Calculated properties

| compound | space group | theory | cell volume per atom [Å³ per atom] | expt. |
|---|---|---|---|---|
| RuCoGaGe | F-43m, cubic | r²SCAN | 13 | - |
| Ca3NBi | P63/mmc | PBEsol | 24 | Ca3NBi (Pm-3m): volume 23.36 Å³/atom (diffraction) |